According to r²SCAN, SrHf2CoP4 [P21/m] has an atomic volume of 19 Å3/atom. At the HSE06 level, K2SnSi3O9 [R3] shows a calculated band gap of 6.0 eV. At the r²SCAN level, CuHgFeS3 [C2] shows a ΔHf of -0.4 eV atom⁻¹. At the r2SCAN+U level, Mn2AlO2F3 [Pc] (remark: the magnetic order is undecided) shows a net magnetization of 0.3 μB per atom. At the r²SCAN level, Ti7Mn8ZnH2 [Cmmm] shows a highest magnetic moment on any atom of 3.13 μ_B, a μ_0M_s of 0.66 T and a Fermi-level spin polarization magnitude of 46 %. According to r²SCAN, a (211) slab of TiMnH [Pmma] has a vacuum work function of 4.1 eV. At the HSE06 level, Ba3Sc4O9 [P-31c] shows a calculated band gap of 4.9 eV. At the r²SCAN level, rhombohedral LaAlO3 [R-3c] shows a calculated band gap of 4.4 eV. When it is measured, the band gap is 5.6 eV (perovskite). At the r²SCAN level, the (401) surface of La2TiO5 [Cmc21] shows a surface energy γ of 1.0 J/m^2. According to r²SCAN, Zr3NbOs3Si2 [P-62m] has an atomic volume of 17 Å3/atom. At the r2SCAN+rVV10 level, PBr5 [Pmmn] shows a net magnetization of 0.0 μB per atom. According to r²SCAN, K2Nb5O9 [P4/mmm] has a density of 5.52 g/cm³, a signed distance to the hull of all other phases (positive above) of 12 meV atom⁻¹, a cohesive energy of the solid of 6.28 eV atom⁻¹ and a density of states at the Fermi energy of 0.23 per eV per atom. According to r²SCAN, Cu2Ru2O5 [Pmmn] has an atomic volume of 13 Å3/atom. According to r²SCAN, CaCu3Rh2Ge2O12 [Pn-3] has a density of 6.59 g/cm³, a cohesive energy of the solid of 4.71 eV atom⁻¹ and a density of states at the Fermi energy of 0.332 per eV per atom. At the r²SCAN level, CeBi3Ir4O14 [R-3m] shows an atomic volume of 13 Å3/atom. According to r²SCAN, Co2Pd6B [P-3m1] has a density of 10.24 g/cm³, a signed distance to the hull of all other phases (positive above) of 113 meV atom⁻¹, a cohesive energy of the solid of 4.51 eV atom⁻¹ and a density of states at the Fermi energy of 0.60 per eV per atom. According to r2SCAN+rVV10, Y3CuAs2O2 [C2/m] has a ΔHf of -2.3 eV atom⁻¹. According to HSE06, Cs2Ga6Ge3Te14 [P-3m1] has a calculated band gap of 1.0 eV. At the PET-MAD, harmonic, on a structure that the potential relaxed and DFT didn't level, CaNiAu5As3 [Pm] shows a lowest Γ-point optical phonon frequency from a machine-learned potential (negative if imaginary) of -1 cm^-1, a ML-potential frequency of the top Gamma-point phonon excluding the LO shift of 286 cm^-1, a lowest phonon frequency at cell-doubling wavevectors from a machine-learning potential (negative if imaginary) of -2 cm^-1 and an upper limit of the phonon spectrum predicted by an ML potential of 286 cm^-1. According to r2SCAN+U+rVV10, Bi3NiO6 [P63/mcm] has a ΔHf of -1.1 eV atom⁻¹. At the r²SCAN level, Ca2CuIn [I4/mmm] shows a ΔHf of -0.2 eV atom⁻¹. According to r²SCAN, MnPd2Au2 [C2/m] has a highest magnetic moment on any atom of 4.27 μ_B, a μ_0M_s of 0.00 T, a Fermi-level spin polarization magnitude of 0.00 % and an energy of the lowest non-ferromagnetic order relative to the ferromagnetic state of -48 meV per magnetic atom. According to r²SCAN, HfNi3H [Pm-3m] has a density of 11.09 g/cm³, a signed distance to the hull of all other phases (positive above) of 180 meV atom⁻¹, a cohesive energy of the solid of 4.76 eV atom⁻¹ and a density of states at the Fermi energy of 0.94 per eV per atom. At the PBE0 level, ordered Rb0.5Li0.5Cl [P41212] shows a net magnetization of 0.0 μB per atom. At the r2SCAN+DMFT at 600 K with a fixed double counting, paramagnetic level, LiMgSc5V2N8 [P3m1] (double counting: fixed, bands: r2scan, kelvin: 600) shows a paramagnetic DMFT band gap of 0.0 eV, a largest long-time local moment (z component, paramagnetic DMFT) of 0.69 μ_B and a maximum instantaneous local moment along a single axis (DMFT) of 1.86 μ_B. At the r²SCAN level, VRhGa2 [P4/nmm] shows a highest magnetic moment on any atom of 1.12 μ_B, a μ_0M_s of 0.00 T, a Fermi-level spin polarization magnitude of 0.00 % and an energy of the lowest non-ferromagnetic order relative to the ferromagnetic state of -11 meV per magnetic atom. According to r2SCAN+U, Bi4Co3IO14 [Cm] has a shear modulus μ of 42 GPa and a Young's modulus E of 111 GPa. According to r²SCAN, RuInSn2 [I4/mmm] (treated as non-magnetic) has a calculated band gap of 0.0 eV. At the r²SCAN level, LiLuScTaO6 [R3] shows a ΔHf of -3.4 eV atom⁻¹. According to r²SCAN, a (001) slab of sodium tetrahydrogallate (NaGaH4) [I41/a] has a surface energy γ of 0.1 J/m^2. At the r2SCAN+rVV10 level, PNF2 [Cmc21] shows an atomic volume of 13 Å3/atom. Experimentally, it has a volume of 14.20 Å³/atom (diffraction). At the r2SCAN+rVV10 level, Zn2ZrS4 [Pnnm] shows an atomic volume of 21 Å3/atom.